DFT results

formula  space group  system  functional  remark  largest atomic spin magnetic moment [μB]  measured
F₆NiSn₂  #147  2D slab, 2-layer stack  HISS  -  1.813  -
Mg2PbMnO6  R3  -  MS-PBEl  -  2.764  -
CrCsSe₂ (112̄0) surface  #166  thickness t = 3.9 Å  GGA-PBEsol  -  2.869  -
Rh₂Sc₇Se₂  -  (010) surface slab, about 14 Å thick, orientation given in the ordered crystal's axes, with cobalt in place of the outermost rhodium  HSE  -  1.275  -
CoI₄Rb₂  #11  -  r²SCAN  -  2.490  -
Cr₃InTe₈V  #160  -  HSE  -  3.412  -
Cd6Hg4Zn2SbSe11  Cm  -  r²SCAN  doubtful: the moment doesn't fit the electron count, so bands are partly filled on this k-mesh  0.208  -
O₆Ti₂W (101̄0) surface  #162  thickness t = 4.3 Å  HSE  -  0.494  -
CsMo₂O₈V (101̄0) surface  #164  thickness t = 14.7 Å  HISS  -  1.622  -
rubidium tetrachlorochromate(II) (Rb₂CrCl₄)  #139  (100) facet, thickness t = 7.4 Å  r2SCAN+rVV10  -  3.609  -
B1 chromium nitride (001) surface  -  thickness t = 6.1 Å  HSE  not the ground state  2.914  -
FeAsO4  P-1  -  vdW-DF2  -  3.889  FeAsO4 (P21/c): ordered moment = 4.01 μB (for Fe, 4.2 K, time-of-flight neutron powder diffraction)